DFT results

* KLu2F7 (P4/mbm): r2SCAN+rVV10 net spin moment 0.00 μB/atom
* Gd4N2S3 (Pnnm): PBE highest magnetic moment on any atom 6.77 Bohr magnetons, magnetic polarization J 0.00 T, energetic preference for ferromagnetism over the lowest-lying alternative ordering -9 meV per magnetic atom
* YSc3O6 (C2/c): PBE E_f -3.44 eV atom⁻¹
* CsH2PO4 (P21): r2SCAN mean atomic volume 14.7 Å^3/atom; vs experiment: volume = 14.64 Å³/atom (diffraction)
* MnFe3B (Cmcm): r2SCAN E_f -0.10 eV atom⁻¹
* BaCa3Se4 (P-6m2): HSE06 calculated E_g 2.87 eV
* ZnCo(OH)4 (Cm): r2SCAN+rVV10 net spin moment 0.00 μB/atom
* Ba2BiH (P4/nmm): r2SCAN+rVV10 E_f -1.05 eV atom⁻¹
* Cd3As2 (I-42d): r2SCAN+rVV10 E_f -0.10 eV atom⁻¹; vs experiment: Cd3As2 (I41/acd): formation enthalpy = -42 kJ/mol (solution calorimetry in KBr-bromine)
* KAgC2O5 (C2/c): r2SCANh mean atomic volume 14.6 Å^3/atom
* P3N3Br6Cl2 (Cm): r2SCAN+D4 mean atomic volume 27.8 Å^3/atom
* Au12S3Br4 (Fmm2): r2SCAN+rVV10 density 9.98 g/cm³, atomization energy per atom 3.24 eV atom⁻¹